At the r²SCAN+D3(BJ) level, Cs2Rb2AuBr3 [Cmmm] shows a volume of 44 Å³/atom. At the r²SCAN level, RuCd2 [I4/mcm] shows a volume of 19 Å³/atom. At the LAK level, Ti$_{3}$Zn$_{2}$Si [P4/mmm, no. 123] shows a volume of 15 Å³/atom. At the rSCAN level, KSrBi [F-43m, no. 216] shows a volume of 45 Å³/atom. According to LDA, 1T-GeI$_{2}$ has a volume of 33 Å³/atom. Experimentally, GeI2 (P-6m2) has a volume of 32.94 Å³/atom (diffraction). At the MACE-MPA-0 (machine-learned potential) level, Cs$_{2}$TaOBr$_{4}$Cl [I4mm, no. 107] shows a volume of 36 Å³/atom. At the PBEsol level, AgIn2AsSe2 [I-4m2] shows a volume of 28 Å³/atom. According to GFN1-xTB (tight binding), W$_{4}$S$_{5}$Se$_{3}$ [P3m1, no. 156] has a volume of 18 Å³/atom. At the rMS-RPBEl level, Zr$_{3}$RhCu$_{2}$Al$_{3}$ [P-62m, no. 189] shows a volume of 17 Å³/atom. At the PET-MAD-S 1.6 (machine-learned potential) level, SnSiGe$_{2}$ [P3m1, no. 156] (under an applied pressure of 3 GPa) shows a volume of 24 Å³/atom. According to MACE-MPA-0 (machine-learned potential), Si$_{2}$MoVN$_{4}$ [P3m1, no. 156] has a volume of 10 Å³/atom. At the r²SCAN+D3(BJ)-ATM level, Cs2PdF6 [P-3m1] shows a volume of 18 Å³/atom. In experiments on Cs2PdF6 (Fm-3m), the volume is 20.25 Å³/atom (diffraction). At the rSCAN level, Ti$_{2}$SiGe [Cmmm, no. 65] shows a volume of 15 Å³/atom. According to PBEsol, CuHg$_{2}$GaS$_{4}$ [I-4, no. 82] has a volume of 22 Å³/atom. According to HSE12, PdAuIn$_{2}$ [P-3m1, no. 164] ((0001) in-plane biaxial strain of -1.5%) has a volume of 21 Å³/atom. According to vdW-DF, LaTaO$_{4}$ [Cmc2$_{1}$, no. 36] has a volume of 14 Å³/atom. Experiment gives it a volume of 13.70 Å³/atom (diffraction).